Simulation summary

Compound	Space group	System	Theory	Remark	Result	measured
ZnSeO3	Pbca	-	DFT-HSE06	-	theoretical minimum vertical gap between the valence and conduction bands 5.75 eV	-
layered LiCoO2	R-3m	-	DFT-r2SCAN	the highest of several in any direction	LO phonon frequency at Γ 686 cm-1	-
half-Heusler BiPdLa	-	-	LAK	-	elastic tensor component C33 108 GPa; elastic tensor component C44 27.9 GPa; elastic tensor component C66 27.9 GPa	-
B20 OsSi	-	r²SCAN-relaxed geometry	G0W0 from r²SCAN	-	theoretical bandgap energy 0.79 eV	band gap 0.34 eV (cubic FeSi type, 300 K)
beta-FeSe	P4/nmm	-	DFT-r2SCAN	-	lattice parameter a 3.931 Å; cell length c 5.771 Å	a = 3.77, c = 5.52 Å (anti-B10 (anti-PbO type), tetragonal, FeSex, x between 0.8 and 1.0)
B2 TlBr	-	-	DFT (LDA)	-	isotropic shear modulus 13.1 GPa; isotropic Young's modulus 34.8 GPa; Poisson's ratio (polycrystalline average) 0.327; elastic tensor component C11 50.4 GPa; elastic tensor component C12 25.2 GPa; elastic tensor component C13 25.2 GPa	shear modulus 8.8 GPa, Young's modulus 24 GPa, Poisson's ratio 0.32, C11 37.6 GPa (cubic, single crystal, 298 K), C12 15 GPa (CsCl type)
dolomite (CaMgC₂O₆)	-	-	r²SCAN+rVV10	-	elastic tensor component C33 119 GPa; elastic tensor component C44 44.2 GPa; elastic tensor component C66 72.4 GPa	C33 115 GPa (Brillouin scattering), C44 39.8 GPa (ultrasonic)
galaxite (Al₂MnO₄)	-	-	MS2	in its own antiferromagnetic order	magnetic moment per atom 0.00 μB/atom	-
rutile SnO₂	P4₂/mnm	-	vdW-DF2	-	B0 151 GPa	bulk modulus 200 GPa (cassiterite, isothermal)
hcp Hf	P63/mmc	-	revTPSS	-	lattice parameter a 3.164 Å; cell length c 5.009 Å	a = 3.188, c = 5.044 Å (hcp (A3), 293 K)
CaV2O6	C2/m	-	PBE+U	it relaxed far from the starting structure	lattice parameter a 10.852 Å; b lattice parameter 3.666 Å; cell length c 7.217 Å; β 100.64 °	a = 10.049, b = 3.671, c = 7.033 Å (powder XRD, on the paper's own axes)
AlCaLiF₆ (LiCAF)	-	-	revPBE	-	B0 58 GPa	-
NiLa	Cmcm	-	DFT-PBEsol	-	lattice parameter a 3.788 Å; b lattice parameter 10.661 Å; cell length c 4.296 Å	a = 3.907, b = 10.81, c = 4.396 Å (on the paper's own axes)
Sr2CaWO6	P21/c	-	HSEsol	-	theoretical bandgap energy 4.69 eV	band gap 3.6 eV (powder, diffuse reflectance)
chalcopyrite FeCuS₂	-	-	DFT-PBE	without LO-TO splitting	ω_max(Γ) 357 cm-1	-
CeB₆	Pm3̄m	-	rev-vdW-DF2	-	spin moment per Ce atom 0.69 μ_B	ordered moment 0.7 μB (CaB6 type, for Ce, 1.3 K)
β-SrCN₂	R3̄m	r²SCAN-relaxed geometry	G0W0 from r²SCAN, plus r²SCAN's shift by spin-orbit coupling	-	theoretical minimum vertical gap between the valence and conduction bands 6.48 eV	-
Bi₄GeTe₇	P3̄m1	-	RPBE	it relaxed far from the starting structure	theoretical bandgap energy 0.83 eV	band gap 0.17 eV (layered, alternating Bi2Te3 quintuple and GeBi2Te4 septuple layers, PbBi4Te7 type, single crystal, 23 K, ARPES)
BaMnF4	Cmc21	-	DFT-HSE06	-	formation enthalpy -3.48 eV atom⁻¹	-
ZrS3	P21/m	-	revPBE+D3	-	theoretical bandgap energy 1.02 eV	optical gap 2.17 eV (monoclinic, single crystal, optical transmission)
NaBrO₃	P2₁3	-	BLYP	-	elastic tensor component C33 41.8 GPa; elastic tensor component C44 14.1 GPa; elastic tensor component C66 14.1 GPa	C44 15 GPa (cubic, single crystal, 298 K)
double perovskite TiMgLa₂O₆	-	-	HSEsol	-	volume 11.8 Å^3/atom	volume 12.10 Å³/atom (diffraction)
3R-InCuO₂	-	-	HSEsol	-	frequency of the highest optical mode at Γ with LO–TO splitting 744 cm-1	-
h-MnHoO₃	-	-	vdW-DF3-opt2	4f moments left out	spin moment per Mn atom 3.02 μ_B	ordered moment 3.5 μB (hexagonal, for Mn, 4.2 K)
Tl-2212 (Cu₂CaBa₂Tl₂O₈)	-	-	LAK	-	lattice parameter a 3.907 Å; cell length c 30.265 Å	a = 3.855, c = 29.318 Å (some Tl/Ca site mixing)
K2SO4	Pnma	-	MS2	-	isotropic shear modulus 16.4 GPa; isotropic Young's modulus 42.1 GPa; Poisson's ratio (polycrystalline average) 0.283; elastic tensor component C11 58.3 GPa; elastic tensor component C12 21.5 GPa; elastic tensor component C13 20.2 GPa	shear modulus 17.4 GPa, Young's modulus 44.1 GPa, Poisson's ratio 0.27
Nb₂Bi₂SrO₉	Cmc2₁	-	r²SCAN+D3	-	volume 13.6 Å^3/atom	volume 13.53 Å³/atom (diffraction)
chalcopyrite CdGeAs₂	-	-	DFT-r2SCAN	-	lattice parameter a 5.980 Å; cell length c 11.310 Å	a = 5.943 Å
CrCl3	C2/m	-	PBE0	-	lattice parameter a 6.027 Å; b lattice parameter 10.439 Å; cell length c 6.961 Å; β 105.89 °	a = 5.959, b = 10.321, c = 6.114 Å (monoclinic layered, 298 K, single crystal diffraction, on the paper's own axes)
Tb4GaSbS9	Aea2	-	RPBE	-	volume 23.4 Å^3/atom	volume 21.94 Å³/atom (293 K, diffraction)
rhombohedral perovskite AlLaO₃	-	-	DFT-r2SCAN	-	isotropic shear modulus 112 GPa; isotropic Young's modulus 285 GPa; Poisson's ratio (polycrystalline average) 0.265; elastic tensor component C11 361 GPa; elastic tensor component C12 140 GPa; elastic tensor component C13 102 GPa	C11 337 GPa (Brillouin scattering and ultrasound), C12 151 GPa (Brillouin scattering and ultrasound), C13 93 GPa (Brillouin scattering and ultrasound)
KF	Fm-3m	-	vdW-DF3-opt2	-	zone-center TO phonon frequency 194 cm-1	zone-centre TO phonon 190 cm⁻¹ (cubic)